Within GW (G₀W₀@PBE), Mg₂ZnO₃ (P3̄m1, no. 164) (+3% uniaxial strain along [0001]) is found to have a computed smallest direct gap of 4.646 eV. K2Se (P63/mmc) was studied in HSE06@PBE, where its computed smallest direct gap equals 2.966 eV. Ga₂AlP₃ (Cmc2₁, no. 36) (+1.6% biaxial strain in the (100) plane) was studied in HSE06@PBE, where its computed smallest direct gap equals 2.397 eV. Sr₃Zr₂SnO₉ (P4/mmm, no. 123) (at 3 GPa) was studied in LDA, where its computed smallest direct gap equals 3.390 eV. A 2D sheet of ordered GaTe₀.₅Se₀.₅ was studied in HSE06@PBE, where its computed smallest direct gap equals 1.842 eV. Sn2Ge2Se3Te (Pm) (+1.6% uniaxial strain along [010], other dimensions held) was studied in GLLB-SC, where its computed smallest direct gap equals 0.957 eV. Within HSE06@PBE, ordered In₀.₇₅Ga₀.₂₅P (P4̄3m, no. 215) (-2.4% biaxial strain in the (111) plane) is found to have a computed smallest direct gap of 1.435 eV. Experiment gives In0.75Ga0.25P (P63mc) a band gap of 1.6 eV (nanostructure, 10 K, photoluminescence assigned to band-to-band emission). tetragonal PbTiO₃ (-3.6% biaxial strain in the (001) plane) was studied in HSE06, where its computed smallest direct gap equals 3.755 eV.